We ran CHGNet 0.3.0 (machine-learned potential) on InGa₂As₃ (I4̄m2) (-0.8% biaxial strain in the (001) plane) and found that its atomic volume is 25.7 Å3/atom.

We ran WC on In₂RuFeO₆ (R3) and found that its maximum local spin moment is 3.552 μB.

When GeSi₂ (Imm2) (at 2 GPa) is calculated with GFN1-xTB (tight binding) (remark: without LO-TO splitting), the ω_max(Γ) is 454 cm-1.

When h-BN (-3% biaxial strain in the (0001) plane) is calculated with DFT (LDA) (remark: doubtful), the hole effective mass (harmonic mean over directions) is 0.858 mₑ.

When Ga₇AlP₂As₆ (R3) is calculated with DFT (PBEsol), the ΔH_f is -0.22 eV atom⁻¹.

We ran DFT (PBEsol) on alpha-Ti (P6₃/mmc) (+5.4% shear strain between [0001] and [1-100]) and found that its avg. NN distance r_NN is 2.769 angstrom, its shortest center-to-vertex distance in the Ti coordination polyhedron is 2.769 angstrom and its longest Ti–X distance (X = first-shell neighbor) is 2.914 angstrom.

When VAlO₃ (R32) is calculated with DFT (PBEsol), the density of states within about 0.2 eV of the Fermi energy is 0.496 states/eV per atom, the spin polarization around the Fermi energy is 99.99 % and the maximum local spin moment is 1.458 μB.

We ran AM05 on galena (PbS) (Fm-3m) and found that its theoretical band gap is 0.42 eV. Experimentally, it has a band gap of 0.41 eV (cubic, 298 K).

When ordered Sc₀.₅Al₀.₅N (P4/mmm) (at 3 GPa) is calculated with DFT (PBE), the theoretical lowest direct bandgap is 0.699 eV.

When CdSnSTe (P4/mmm) (at 4 GPa) is calculated with DFT (r2SCAN), the density of states within about 0.2 eV of the Fermi energy is 0.152 states/eV per atom and the average band velocity magnitude at E_F is 7.592 10⁵ m/s.

We ran HSE06@PBE on an isolated sheet of In₆TeS₅ (+1.5% uniaxial strain along a shortest lattice vector, other dimensions held) (remark: doubtful) and found that its conduction band minimum below the vacuum level is 4.18 eV.

When MoCTe (Cmc2₁) is calculated with PBE+D3(BJ), the theoretical band gap is 0.00 eV.

When TaSi3C4 (P3m1) (-0.8% uniaxial strain along [0001]) is calculated with GFN1-xTB (tight binding), the density of states within about 0.2 eV of the Fermi energy is 0.450 states/eV per atom, the strain-induced change in total energy is 0.753 meV atom⁻¹ and the uniaxial stress σ (positive in tension) is -2.655 GPa.

We ran PBE+D3(BJ) on SrZn₂Ag (P4/mmm) and found that its theoretical band gap is 0.00 eV.

We ran DFT (PBEsol) on Sn₂Ge₄Se₃Te₃ (Cm) and found that its ΔH_f is -0.21 eV atom⁻¹.

When AgTaO₃ (R3̄c) (-1.5% uniaxial strain along [0001]) is calculated with DFT (PBEsol), the atomic volume is 11.9 Å3/atom. When unstrained AgTaO3 (R3c) is measured, the volume is 12.10 Å³/atom (diffraction).

When LaAu (Cmcm) is calculated with WC, the density of states within about 0.2 eV of the Fermi energy is 0.720 states/eV per atom and the average band velocity magnitude at E_F is 4.449 10⁵ m/s.

When ordered Si₀.₅Ge₀.₅ (P6̄m2) (-0.5% biaxial strain in the (10-10) plane) is calculated with GFN1-xTB (tight binding) (remark: without LO-TO splitting), the ω_max(Γ) is 387 cm-1. When Si0.5Ge0.5 (diamond-type random alloy, Fd-3m) is measured, the highest zone-centre phonon is 490 cm⁻¹ (film, 300 K, Raman scattering).

When ScAlAs2 (P4/mmm) is calculated with DFT (LDA), the c33 is 176.4 GPa, the c44 is 28.90 GPa, the Poisson's ratio ν_H in the Hill approximation is 0.273, the v_L (polycrystal) is 5.648 km s⁻¹, the S-wave velocity of the polycrystalline material is 3.155 km s⁻¹ and the θ_D from the mean sound velocity is 392.2 K.

When Sr₂SbNbO₆ (Pmm2) is calculated with PW91 (remark: doubtful), the electron band mass is 2.00 mₑ.

We ran DFT (PBEsol) on Sn₃Se₂Te (P3̄m1) and found that its compression modulus is 53 GPa.

We ran DFT (r2SCAN) on ordered AlAs₀.₅P₀.₅ (P4̄m2) and found that its isotropic shear modulus μ (Hill approximation) is 48.28 GPa, its VRH Young's modulus is 121.3 GPa, its c11 is 157.1 GPa, its c12 is 31.45 GPa and its c13 is 61.01 GPa.

When an isolated sheet of PbSnO₂ (+1.5% uniaxial strain along a shortest lattice vector, other dimensions held) is calculated with hybrid DFT (HSE06) (remark: doubtful), the conduction band minimum below the vacuum level is 3.04 eV.

When Sb₂Se₃ (Pnma) (+0.75% uniaxial strain along [010]) is calculated with DFT (LDA) (remark: doubtful), the electron band mass is 0.17 mₑ. Experimentally, unstrained Sb2Se3 (Pnma) has an electron mass of 2.2 m_e.